{"formula": "trigonal ZnS", "sg": "P3m1, trigonal", "case": "+2% (11-20) biaxial strain", "xc": "GGA-PBEsol", "remark": "without LO-TO splitting", "ω_max(Γ) [cm⁻¹]": 328, "measured": "unstrained ZnS (F-43m): highest zone-centre phonon 278 cm⁻¹ (at 16 K, by Raman scattering)"}
{"formula": "orthorhombic SrO3", "sg": "Aea2, orthorhombic", "case": "at the lattice parameters of CaO3", "xc": "DD-r2SCANH", "theoretical energy band gap [eV]": 6.44}
{"formula": "orthorhombic CoSi", "sg": "Pnma, orthorhombic", "xc": "GGA-PBEsol", "N(E) within ~0.2 eV of E_F [states/eV per atom]": 0.596}
{"formula": "rhombohedral Al4C3", "sg": "R-3m, rhombohedral", "xc": "GGA-PBEsol", "min. optical phonon freq. at Γ (imag. as negative) [cm⁻¹]": 167.7, "average κ_L at 300 K [W/(m K)]": 25.99, "phonon thermal conductivity perpendicular to the c-axis at 300 K [W/(m K)]": 26.98, "c-axis lattice thermal conductivity at 300 K [W/(m K)]": 24.02, "isotropic average of the lattice thermal conductivity tensor at 300 K in the absence of isotopic disorder [W/(m K)]": 26.04}
{"formula": "monoclinic Ni4MgSb", "sg": "C2/m, monoclinic", "xc": "SOGGA", "N(E) within ~0.2 eV of E_F [states/eV per atom]": 0.708}
{"formula": "tetragonal ordered Hf0.5Zr0.5RuSb", "sg": "P-4m2, tetragonal", "case": "+2.4% [110] uniaxial strain", "xc": "r²SCAN", "atomic volume [Å³ per atom]": 21.0}
{"formula": "Li7TaO6", "sg": "R3", "case": "-2.4% biaxial strain in the (0001) plane", "xc": "HSE", "theoretical min. direct gap [eV]": 6.021}
{"formula": "tetragonal FeRh4", "sg": "I4/m, tetragonal", "xc": "PET-OMat-S (machine-learned potential)", "remark": "not the ground state", "arithmetic mean of the Voigt and Reuss shear moduli [GPa]": 151.9, "E_Hill [GPa]": 364.3, "elastic tensor component C11 [GPa]": 381.9, "elastic tensor component C12 [GPa]": 107.8, "elastic tensor component C13 [GPa]": 128.0, "elastic tensor component C33 [GPa]": 328.9}
{"formula": "monoclinic Ga2Te2Se", "sg": "Cm, monoclinic", "xc": "r2SCAN+D3(BJ)", "remark": "doubtful", "electron band mass [m₀]": 0.26}
{"formula": "rhombohedral Sc2LiCuO4", "sg": "R-3m, rhombohedral", "case": "superlattice with 1/1 periodicity", "xc": "GGA-PBEsol", "remark": "doubtful", "electron band mass [m₀]": 0.95}
{"formula": "La4NiIn3", "sg": "Pmm2", "xc": "r²SCAN", "ρ_calc [g/cc]": 6.553, "average nearest-neighbor distance [Å]": 2.938, "lattice constant a [Å]": 4.622, "lattice parameter b [Å]": 4.715, "lattice constant c [Å]": 11.15, "mean distance between the indium site and the 2 closest atoms [Å]": 2.847}
{"formula": "tetragonal Ti2Cd", "sg": "I4/mmm, tetragonal", "xc": "GGA-PBEsol", "min. optical phonon freq. at Γ (imag. as negative) [cm⁻¹]": 109.6}
{"formula": "K2NiF4-type Rb2ZnF4", "sg": "I4/mmm, tetragonal", "xc": "MACE-MPA-0 (machine-learned potential)", "remark": "without LO-TO splitting", "ω_max(Γ) [cm⁻¹]": 345}
{"formula": "Mg2CuGaSe4", "sg": "I-42m", "xc": "HSE", "theoretical min. direct gap [eV]": 2.227}
{"formula": "Ge2MnSe4", "sg": "R-3m", "case": "at 1 GPa", "xc": "r²SCAN", "N(E) within ~0.2 eV of E_F [states/eV per atom]": 0.380, "spin polarization P close to the Fermi level [%]": 48.50, "largest atomic spin magnetic moment [μ_B]": 3.925}
{"formula": "rhombohedral Al4BAs5", "sg": "R3m, rhombohedral", "xc": "GFN1-xTB (tight binding)", "B_0 [GPa]": 79}
{"formula": "tetragonal ordered Hf0.5Zr0.5Li", "sg": "P4mm, tetragonal", "xc": "HSE", "θ_D from elastic constants [K]": 246.9}
{"formula": "triclinic ordered Mg0.25Zn0.25Hg0.5O", "sg": "P-1, triclinic", "xc": "HSE", "formation energy [eV atom⁻¹]": -1.13}
{"formula": "orthorhombic B2PAs", "sg": "Pmc21, orthorhombic", "case": "+2.4% (001) biaxial strain", "xc": "HSE", "maximum first-shell bond length around arsenic [Å]": 2.104, "strain perpendicular to the (001) plane [%]": -0.245}
{"formula": "cubic ordered Cs0.75K0.25Au", "sg": "Pm-3m, cubic", "xc": "r2SCAN-L", "formation energy [eV atom⁻¹]": -0.37}
{"formula": "rhombohedral LaYBi2", "sg": "R-3m, rhombohedral", "case": "+1% (10-10) biaxial strain", "xc": "HSE12", "remark": "without LO-TO splitting", "ω_max(Γ) [cm⁻¹]": 161}
{"formula": "orthorhombic ordered Rb0.5Li0.5F", "sg": "Cmcm, orthorhombic", "xc": "GGA-PBEsol", "min. optical phonon freq. at Γ (imag. as negative) [cm⁻¹]": 77.00, "average high-frequency dielectric constant": 2.140, "long-wavelength index of refraction (isotropic average)": 1.463}
{"formula": "orthorhombic AgAl7", "sg": "Pmmm, orthorhombic", "xc": "DFT-LDA", "N(E) within ~0.2 eV of E_F [states/eV per atom]": 0.398}
{"formula": "cubic TiPdGe", "sg": "F-43m, cubic", "case": "biaxially strained by +1.5% in the (110) plane, cell otherwise fixed", "xc": "DFT-LDA", "theoretical min. direct gap [eV]": 1.386}